hexagonal CsC (space group P-62m) | r2SCAN+D4 (remark: without LO-TO splitting) | highest Γ-point phonon frequency: 1876 1/cm
rhombohedral Ti2GeN (space group R-3m) | r2SCAN | lowest ω_opt(Γ) (< 0 if imaginary): 121.4 1/cm
YIr (space group P63/mmc) | r2SCAN | volume per atom: 23 Å³/atom [experimental value: YIr (Pm-3m): volume = 19.65 Å³/atom (diffraction)]
ScSb3SeTe5 (space group Pm) | HSE06+D3(BJ) | volume per atom: 29 Å³/atom
cubic Au3Zn (space group Pm-3m) | HSE06 | volume per atom: 17 Å³/atom [experimental value: Au3Zn (Cmce): volume = 16.26 Å³/atom (diffraction)]
tetragonal Ga3Al2N2As3 (space group I-4m2) | PBEsol | elastic tensor component C44: 63.88 GPa | ν_VRH: 0.287 | Vickers hardness predicted by an empirical model: 7.430 GPa | longitudinal wave velocity of the polycrystalline aggregate: 5.744 km s⁻¹ | polycrystalline shear wave velocity: 3.140 km s⁻¹ | elastic Debye temperature θ_D: 404.1 K
orthorhombic RbInSe (space group Cmcm), uniaxial strain ε = +2% along [010] | PBEsol (remark: without LO-TO splitting) | highest Γ-point phonon frequency: 177 1/cm
K3Ta2BiO9 (space group P-3m1) | MACE-MPA-0 (machine-learned potential) | volume per atom: 14 Å³/atom
rhombohedral Ca2Cu3Sn (space group R-3m) | MS2 | density of states N(E) averaged over approximately E_F ± 0.2 eV: 0.441 states/eV per atom
rhombohedral Sn2InN (space group R-3m) | r2SCAN | calculated energy gap: 0.0 eV
hexagonal TiMo2AlC2 (space group P63/mmc) | r2SCAN | room-temperature resistivity: 55 μΩ-cm
orthorhombic Hg2MgSe2Te (space group Immm) | HSE06 | density of states N(E) averaged over approximately E_F ± 0.2 eV: 0.204 states/eV per atom
cubic CdPtSn (space group F-43m) | HSE06 | calculated energy gap: 0.0 eV
orthorhombic AcBr2I (space group Cmcm), uniaxial strain ε = +2% along [010] | PBEsol | volume per atom: 33 Å³/atom
tetragonal WSi (space group P4/nmm), uniaxial strain ε = -1% along [100] | r2SCAN+SOC | density of states N(E) averaged over approximately E_F ± 0.2 eV: 0.212 states/eV per atom | average electron speed at the Fermi level: 4.790 10⁵ m/s | ΔE vs. the undeformed cell: 1.314 meV per atom | longitudinal stress in uniaxial tension (+) or compression (−): -3.153 GPa
Zn2SnGeO6 (space group R3) | PBEsol | elastic tensor component C13: 93.37 GPa | elastic tensor component C33: 225.2 GPa | elastic tensor component C44: 24.62 GPa | ν_VRH: 0.370 | longitudinal wave velocity of the polycrystalline aggregate: 5.927 km s⁻¹ | polycrystalline shear wave velocity: 2.691 km s⁻¹